Calculations on tetragonal RuCoAl₂ (space group P4/mmm) (under biaxial strain of -2.4% in the (001) plane) with r²SCAN yield a unit cell dimension a of 2.847 angstrom, a lattice parameter c of 5.922 angstrom, a density of 7.404 g/cm3, an average distance from each atom to its closest neighbor of 2.481 angstrom, a min. Ru–1NN distance of 2.536 angstrom and a d_max from Ru to its first coordination shell of 2.536 angstrom.

With r²SCAN, we obtain for tetragonal Ba₂Cu₃O₄Cl₂ (space group I4/mmm) a calculated bandgap energy of 0.00 eV.

With CHGNet 0.3.0 (machine-learned potential), we obtain for hexagonal LaBr3 (space group P63/m) an average volume per atom of 32.4 A^3/atom. In the lab, LaBr3 (P63/m) shows a volume of 30.98 Å³/atom (diffraction).

With LDA, we obtain for cubic TiS2 (space group Fd-3m) a K_0 of 62 GPa. When TiS2 (P-3m1) is measured, the bulk modulus is 45.9 GPa (by x-ray diffraction under pressure).

Calculations on FeCoB2 (space group P21/m) (-3% biaxial strain in the (100) plane) with PBEsol yield a net spin moment of 0.24 Bohr magnetons per atom.

Calculations on orthorhombic MnFePtCo₅ (space group Pmmm) (uniaxial [001] strain of -2.4%) with SevenNet-0 (machine-learned potential) yield an average volume per atom of 11.5 A^3/atom.

With revPBE, we obtain for orthorhombic NbRu₃O₈ (space group Cmmm) a formation enthalpy of -1.37 eV/atom.

Calculations on cubic Mn₃IrN (space group Pm-3m) with LAK (remark: doubtful) yield a density of states within about 0.2 eV of the Fermi energy of 1.260 states/eV per atom.

With HSE06@PBE, we obtain for ZrSn2S6 (space group C2/m) a calculated direct band gap of 1.981 eV.

Calculations on monoclinic VWNbO₆ (space group Cm) with PET-OMat-S (machine-learned potential) (remark: doubtful: it relaxed to a cell whose proportions differ from the given one's by over 8%) yield an average volume per atom of 12.7 A^3/atom.

Calculations on trigonal Rb₂Cr₂Al₂O₇ (space group P-3m1) with PBE+U yield a formation enthalpy of -2.40 eV/atom.

Calculations on rhombohedral LiCa₃VO₆ (space group R-3c) with PBE+U yield a formation enthalpy of -2.97 eV/atom.

Calculations on TeMoO6 (space group Pmm2) with SevenNet-l3i5 (machine-learned potential) yield a wavenumber of the lowest-lying optical phonon at the Brillouin zone centre (negative if imaginary) of -221.4 1/cm.

Calculations on tetragonal Ba₂SnTiO₆ (space group P4/mmm) (initial space group P4/mmm) with PBEsol yield a calculated direct band gap of 1.989 eV.

With PBE, we obtain for monoclinic TaNb₃N₄ (space group C2/m) a density of states within about 0.2 eV of the Fermi energy of 0.404 states/eV per atom.

With PBEsol, we obtain for ScInO3 (space group C2/m) a calculated bandgap energy of 2.66 eV.

With LDA, we obtain for orthorhombic CuSn₄ (space group Ccce) (under biaxial strain of +1% in the (001) plane) an average volume per atom of 23.1 A^3/atom.

Calculations on hexagonal BN (space group P-6m2) with r²SCAN (remark: doubtful) yield a harmonic average of the effective mass of holes over crystal directions of 0.955 m0.

Calculations on tetragonal Pb₄SSe₃ (space group P4/mmm) with r²SCAN yield an average volume per atom of 28.7 A^3/atom.

With LDA, we obtain for WZ AlAs (fixed GaAs cell) a K_0 of 77 GPa. Experiment gives unstrained AlAs (F-43m) a bulk modulus of 75.3 GPa.

With PBEsol, we obtain for rhombohedral Sc₃AlN₄ (space group R-3m) (under biaxial strain of -0.75% in the (10-10) plane) an average volume per atom of 10.3 A^3/atom.

With PET-OMat-S (machine-learned potential), we obtain for orthorhombic PtPd₅ (space group Pmmm) (remark: without LO-TO splitting) a highest phonon wavenumber at q = 0 (without LO–TO splitting) of 205 1/cm.

Calculations on tetragonal Fe₆PtMn (space group P4/mmm) with PBEsol yield a calculated bandgap energy of 0.00 eV.

With PBEsol, we obtain for rhombohedral Ga₆O (space group R-3m) a formation enthalpy of -0.32 eV/atom.

With TPSS, we obtain for Cd3Pb2Se4Te (space group Cm) (remark: doubtful: it includes the strain energy of another functional's geometry) a formation enthalpy of -0.45 eV/atom.

Calculations on orthorhombic InAlAsSb (space group Pmm2) (under biaxial strain of +1% in the (001) plane) with PET-MAD-S 1.6 (machine-learned potential) yield an average volume per atom of 29.0 A^3/atom.

With PBEsol, we obtain for LaGe2SbTe5 (space group P3m1) (remark: doubtful: it includes the strain energy of another functional's geometry) a formation enthalpy of -0.46 eV/atom.

Calculations on trigonal AgCuAl (space group P3m1) with MACE-MPA-0 (machine-learned potential) yield a formation enthalpy of -0.03 eV/atom.

Calculations on hexagonal ReMoSe₄ (space group P-6m2) with optB88-vdW yield a density of states within about 0.2 eV of the Fermi energy of 0.669 states/eV per atom.

Calculations on orthorhombic Co₂CSe (space group Pmn2₁) with PET-OMat-S (machine-learned potential) yield a formation enthalpy of 0.15 eV/atom.

Calculations on trigonal GaBiO₄ (space group P3₁21) with PBE yield a density of 5.626 g/cm3, an average distance from each atom to its closest neighbor of 1.892 angstrom, a unit cell dimension a of 5.289 angstrom, a lattice parameter c of 12.53 angstrom and an average Bi-site bond length (4 nearest neighbors) of 2.030 angstrom.

Calculations on tetragonal TiVFe₂ (space group P4/mmm) (under biaxial strain of -1% in the (001) plane) with PBEsol yield a density of states within about 0.2 eV of the Fermi energy of 0.920 states/eV per atom, a Fermi velocity averaged over the Fermi surface of 2.532 10⁵ m/s, a spin polarization P close to the Fermi level of 55.33 %, a largest atomic spin magnetic moment of 0.485 Bohr magnetons, a strain energy E_s of 2.418 meV atom⁻¹ and a half-trace of the in-plane stress tensor (compression negative) of -3.323 GPa.